Calculated properties

Compound & Space group & Case & Functional & Remark & Theoretical band gap [eV] & experimental value \\
\hline
patronite VS4 & C2/c & - & evGW@r²SCAN & - & 1.9 & band gap = 1.0 eV (approximate) \\
orthorhombic Mn$_{2}$CaNP & Cmcm & - & LDA & - & 0.0 & - \\
wurtzite-derived Mg2SbN3 & Cmc21 & -0.8% uniaxial strain along [001] & HSE06 & - & 2.7 & - \\
rhombohedral Cd$_{3}$Mg$_{2}$Se$_{5}$ & R$\bar{3}$m & +3.6% [1$\bar{1}$00]/[11$\bar{2}$0] shear strain & PBEsol & doubtful: the gap is so narrow that the bands may be crossed or inverted & 0.1 & - \\
orthorhombic TiSc$_{2}$O$_{5}$ & Cmc2$_{1}$ & - & HSE06 & - & 5.0 & - \\
tetragonal NbTaTi & I4mm & - & HSE06 & - & 0.0 & - \\
tetragonal NbYO$_{4}$ & I4$_{1}$/a & - & HSE06 & - & 5.5 & NbYO4 (monoclinic fergusonite, C2/c): band gap = 4.55 eV (powder, UV-vis diffuse reflectance) \\
tetragonal Ga$_{2}$CuLiSe$_{4}$ & I$\bar{4}$2m & in the unit cell of LiCuAl$_{2}$Se$_{4}$ & r²SCAN & - & 0.9 & - \\
tetragonal AlInP$_{2}$ & P$\bar{4}$m2 & (001)-plane biaxial strain: +1% & GW (G0W0@r²SCAN) & - & 2.5 & Al0.5In0.5P (alloy, F-43m): smallest direct gap = 2.69 eV (film, 5 K) \\
hexagonal Au$_{2}$Pd$_{3}$La & P6/mmm & - & MS-B86bl & - & 0.0 & - \\
orthorhombic NiRhY & Imma & - & AM05 & - & 0.0 & - \\
LaScTa2O8 & C2 & -3% biaxial strain in the (100) plane, other dimensions held & r²SCAN+SOC & - & 4.3 & - \\
triclinic Au$_{2}$SrSiSSe$_{3}$ & P1 & - & r²SCAN & - & 1.4 & - \\
Co2NiAl3 & C2/m & -4.5% biaxial strain in the (001) plane, other dimensions held & BEEF-vdW & - & 0.0 & - \\
tetragonal Mg$_{2}$LiKAs$_{2}$ & P4mm & - & HSE06 & - & 1.8 & - \\
trigonal MoNb$_{2}$TaP$_{4}$ & P3m1 & - & HISS & - & 0.0 & - \\
hexagonal TlYSSe & P$\bar{6}$m2 & - & B1WC & - & 2.0 & - \\
chalcopyrite ZnGeAs$_{2}$ & I$\bar{4}$2d & (110)-plane biaxial strain: +1.2% & GW (G0W0@HSE06) & - & 1.2 & unstrained ZnGeAs2 (chalcopyrite, I-42d): band gap = 1.15 eV (300 K) \\
monoclinic Rh$_{5}$Fe & P2/m & - & PBEsol & - & 0.0 & - \\
trigonal Zn$_{2}$Hg$_{4}$S$_{3}$Se$_{3}$ & P3m1 & (0001)-plane biaxial strain: -0.75% & r²SCAN & - & 0.0 & - \\
monoclinic ZnCd$_{2}$MgSO$_{3}$ & Pm & +0.8% [010] uniaxial strain & HLE16 & - & 2.3 & - \\
cubic Al$_{4}$Ni$_{3}$Y & Im$\bar{3}$m & - & WC & - & 0.0 & - \\
tetragonal Al$_{2}$InN$_{3}$ & I$\bar{4}$m2 & - & LDA & - & 1.9 & - \\
monoclinic RuAsSe & P2$_{1}$/c & - & B1WC & - & 1.4 & - \\
rhombohedral HgCd$_{6}$Se$_{3}$Te$_{4}$ & R3m & - & HSEsol & - & 0.7 & - \\
monoclinic AsTe$_{2}$ & C2/m & +3% [001]/[010] shear strain & HSE06 & - & 0.0 & - \\
chalcopyrite MgSiN$_{2}$ & I$\bar{4}$2d & [110] axis strained by +4.5%, remaining dimensions unchanged & HSE06 & - & 4.7 & unstrained MgSiN2 (wurtzite-type superstructure, orthorhombic, Pna21): band gap = 5.6 eV (powder, X-ray absorption and emission spectroscopy) \\
triclinic BiMgSbF$_{12}$ & P1 & - & r²SCAN+rVV10 & - & 3.5 & - \\
monoclinic WMo$_{5}$Nb$_{4}$Ta$_{2}$ & Cm & - & TM & - & 0.0 & - \\
tetragonal CuMnSrP$_{2}$ & I$\bar{4}$m2 & - & LDA & not the ground state & 0.0 & - \\
tetragonal ZnBeO$_{2}$ & I$\bar{4}$2d & - & DD-r²SCANH & - & 5.8 & - \\
V3Al & Pm-3n & +1.5% uniaxial strain along [110] & LDA & - & 0.0 & unstrained V3Al (A15, Pm-3n): band gap = 0 eV (a metal, no gap) \\